Computed values

compound  symmetry  system  expt.  method  remark  result
Lu3O  P63/mcm  +1.6% biaxial strain in the (10-10) plane  -  r²SCAN+SOC  -  mean atomic volume 21.8 Å^3/atom
carbon disulphide  Pnma  -  -  r²SCAN+D3(BJ)  -  ΔH_f 0.19 eV per atom
orthorhombic perovskite magnesium metatitanate  Pnma  -  MgTiO3 (R-3): Debye temperature = 687 K (from elastic constants, from the density and sound velocities measured by Liebermann)  PBEsol  -  Θ_D (elastic) 809.6 K
W6Ni7  R-3m  -  -  r2SCAN  -  mean atomic volume 12.7 Å^3/atom
Pt5ZnP  P4/mmm  at 5 GPa  -  PBEsol  -  mean atomic volume 14.5 Å^3/atom
Rb2MgMnF6  Fm-3m  spins ferromagnetic  -  HSE06  -  maximum local spin moment 4.647 μB
Pd3S  Cmcm  -1% biaxial strain in the (010) plane  -  PBEsol  -  mean density of states in a window of roughly ±0.2 eV centred on E_F 0.370 states/eV per atom; strain energy per atom 1.668 meV atom⁻¹; average in-plane normal stress (+ tensile, − compressive) -1.821 GPa
WZn7  Fm-3m  -  -  HSEsol  -  calculated band gap 0.00 eV
Hf6NO  R-3  at 6 GPa  -  r2SCAN  -  cell length a 5.495 angstrom; length of lattice vector c 15.28 angstrom; ρ 13.73 g cm⁻³; mean NN distance 2.205 angstrom; min. O–1NN distance 2.231 angstrom; distance from oxygen to the furthest atom in its first coordination sphere 2.231 angstrom
PdNi6Co3Sn2  P-3m1  on the lattice of PdNi6Au3Sn2  -  PBEsol+DMFT  -  calculated band gap 0.00 eV
LuCuMgAs2  P3m1  -  -  r²SCAN+D3(BJ)  doubtful: it includes the strain energy of another functional's geometry  ΔH_f -0.93 eV per atom
GeTa2C2Sn  I-4m2  -  -  HSE06  -  calculated band gap 0.00 eV